First-principles data

AM05 run on calcium chloride in Fm-3m, no. 225 finished: volume = 25.0 Å³ per atom [experimental value: CaCl2 (Pnnm): volume = 28.09 Å³/atom (diffraction)]
DFT-PBEsol run on Sn2SeTe in Cm, no. 8, +1.5% [001] uniaxial strain finished: volume = 28.8 Å³ per atom
optB88-vdW run on ZnCa2Cl6 in C2/m, no. 12 finished: volume = 24.6 Å³ per atom
PET-MAD-S 1.6+D3(BJ) (machine-learned potential) run on magnesium metasilicate ilmenite finished: volume = 8.7 Å³ per atom [experimental value: volume = 8.75 Å³/atom (diffraction)]
BLYP run on SnMn2CdO6 in R3, no. 146 finished: volume = 12.4 Å³ per atom
DFT (LDA) run on PbGeCO in P3m1 finished: volume = 15.8 Å³ per atom
DFT-PBEsol run on NbTaCN in P3m1, no. 156, -1.2% [0001] uniaxial strain finished: volume = 10.8 Å³ per atom
DFT-PBEsol run on Co2VGe in Fm-3m, no. 225 finished: volume = 11.6 Å³ per atom
rev-vdW-DF2 run on AlBN2 in Amm2, no. 38 finished: volume = 10.6 Å³ per atom
DFT-PBEsol run on BiCo2CuO4 in C2/m, no. 12 finished: volume = 11.2 Å³ per atom
DFT-PBEsol run on YGa3N4 in P3m1, no. 156 finished: volume = 12.9 Å³ per atom
PET-OMAD-S (machine-learned potential) run on zirconium titanate in Cmmm, no. 65, -1.6% isotropic strain within the (100) plane finished: volume = 11.2 Å³ per atom